First-principles data

Crystal, Space group, System, lab value, Method, Remark, Result
ordered Sn0.25Ge0.75O2, P2, [001] axis strained uniaxially by -2%, -, r2SCAN, -, average volume per atom 9.8 Å³ per atom
B3AlP4, P-4m2, -, -, PBEsol, -, arithmetic mean of the Voigt and Reuss shear moduli 105.1 GPa; Young's modulus (Voigt–Reuss–Hill average) 252.2 GPa; elastic stiffness c11 298.0 GPa; elastic stiffness c12 32.13 GPa; elastic stiffness c13 78.05 GPa
cubic HfO2, Fm-3m, under 8 GPa pressure, HfO2 (phase not stated) at ambient pressure: band gap 5.68 eV, HSE06, -, computed bandgap 5.52 eV
Li2ZrF6, P-31m, -1% biaxial strain in the (0001) plane, unstrained Li2ZrF6 (P-31m): volume 11.12 Å³/atom (diffraction), CHGNet 0.3.0 (machine-learned potential), -, average volume per atom 11.6 Å³ per atom
Ge2SbGaTe5, P3m1, (0001)-plane biaxial strain: -0.8%, -, LDA, -, average volume per atom 26.2 Å³ per atom
AlNiLa2O6, P4/mmm, -, -, PBEsol, -, average volume per atom 10.8 Å³ per atom
CuC5N3H4S, P21, at 4 GPa, -, PBE+D3(BJ), -, lattice parameter a 3.490 Å; lattice constant b 10.29 Å; c-axis length 7.806 Å; density 2.443 g/cm³; average nearest-neighbour interatomic distance 1.229 Å
MoW2O9, Cmmm, -, -, PBEsol, -, average volume per atom 15.0 Å³ per atom
Co2Ge, Pnma, (010)-plane biaxial strain: +2%, -, PBEsol, -, DOS within ~0.4 eV of E_F 1.089 states/eV per atom; spin polarization near E_F -21.64 %; largest atomic spin magnetic moment 0.575 μ_B; average in-plane stress (σ_xx + σ_yy)/2 (tensile > 0) 5.860 GPa
NiMn3Hf2, P6_3/mmc, -, -, PBE, -, total magnetic moment per atom 0.00 μ_B/atom
HfCo2Si2, I4/mmm, "+1.6% biaxial strain parallel to (001), zero out-of-plane strain", -, PBEsol, -, average nearest-neighbour interatomic distance 2.373 Å; shortest Hf–neighbor distance in the first coordination shell 2.902 Å; maximum first-shell Hf–neighbour separation r_max 3.039 Å
CrWP2Cl2, P-6m2, -, -, r2SCAN, doubtful: it includes the strain energy of another functional's geometry, enthalpy of formation 0.10 eV per atom
CuAu-ordered GaP0.5As0.5, -, -, "GaP0.5As0.5 (alloy, F-43m): band gap 2.0 eV (300 K)", LDA, -, computed bandgap 1.16 eV
θ-Ni2Si, P63/mmc, -, -, LAK, -, DOS within ~0.2 eV of E_F 0.538 states/eV per atom
HfTi2O6, P-3m1, on the lattice of HfZr2O6, -, LDA, -, directionally averaged hole effective mass (harmonic mean) 0.664 mₑ
LaRbO2, R-3m, -, -, HSE06@PBE, -, "computed direct gap E_g,dir 4.875 eV"
SnSc3C, Pm-3m, -, -, r2SCAN, -, compression modulus 107 GPa
Cu2AuAgLa4Se8, P2, -, -, PBEsol, -, lattice parameter a 7.578 Å; lattice constant b 6.434 Å; c-axis length 7.683 Å; density 7.178 g/cm³; average nearest-neighbour interatomic distance 2.595 Å; β (conventional cell) 90.23 deg
GaMg3C, Pm-3m, -, -, PBEsol, -, average volume per atom 16.7 Å³ per atom
ordered InGa0.5Al0.5S3, Cm, -, -, LDA, -, average volume per atom 20.4 Å³ per atom
Al5P2As3, R3m, -, -, PBEsol, -, average volume per atom 21.9 Å³ per atom
BiTeCl, P6_3mc, -, "a = 4.245, c = 12.399 Å (hexagonal layered low-pressure phase, single crystal, single-crystal XRD)", PBE+D3(BJ), -, lattice parameter a 4.245 Å; c-axis length 12.45 Å; density 6.359 g/cm³; average nearest-neighbour interatomic distance 2.990 Å; shortest Cl–neighbor distance in the first coordination shell 2.976 Å; maximum first-shell Cl–neighbour separation r_max 2.976 Å
MoSeTe, P3m1, -, -, LDA, doubtful: it includes the strain energy of another functional's geometry, energy measured from that of the P-6m2 ordering with an unlike-pair fraction of 0% -0.809 meV/atom
ordered In0.5Al0.125Ga0.375P0.75As0.25, Pm, (001)-plane biaxial strain: -2.4%, -, PBE, -, energy relative to the unstrained structure 12.73 meV/atom; average in-plane stress (σ_xx + σ_yy)/2 (tensile > 0) -3.565 GPa
Zr2LaNaO6, P4/mmm, -, -, PBE+U, -, average volume per atom 14.2 Å³ per atom
HfBaGeCl, R3m, -, -, PW91, -, DOS within ~0.2 eV of E_F 0.623 states/eV per atom; mean magnitude of the group velocity on the Fermi surface 3.458 10⁵ m/s
ordered Cd0.75Zn0.25S0.5Se0.5, R3m, (11-20)-plane biaxial strain: +3%, -, PET-OMat-S (machine-learned potential), -, energy relative to the unstrained structure 12.25 meV/atom; average in-plane stress (σ_xx + σ_yy)/2 (tensile > 0) 2.404 GPa
RhNi3CuAl5, P4mm, -, -, SevenNet-0 (machine-learned potential), -, arithmetic mean of the Voigt and Reuss shear moduli 31.53 GPa; Young's modulus (Voigt–Reuss–Hill average) 88.67 GPa; elastic stiffness c11 180.1 GPa; elastic stiffness c12 145.4 GPa; elastic stiffness c13 146.0 GPa; elastic stiffness c33 181.3 GPa
Ag4Sn, Ccce, -, -, MACE-MPA-0 (machine-learned potential), -, lowest zone-centre optic mode frequency (negative when imaginary) -49.91 1/cm
NiRuGeSi, Pm, (001)-plane biaxial strain: -3%, -, PBEsol, -, DOS within ~0.2 eV of E_F 0.335 states/eV per atom
TaSi, Cmmm, -, -, PBE, -, compression modulus 179 GPa
Hf3Mo3Sn2, R32, "+2.4% biaxial strain in the (11-20) plane, other dimensions held", -, PBEsol, -, DOS within ~0.2 eV of E_F 1.027 states/eV per atom; energy relative to the unstrained structure 21.96 meV/atom; average in-plane stress (σ_xx + σ_yy)/2 (tensile > 0) 7.620 GPa